Simulation summary

Crystal  Method  V/N [Å³/atom]  observed
InP  hybrid DFT (HSE06)  26  volume = 25.27 Å³/atom (diffraction)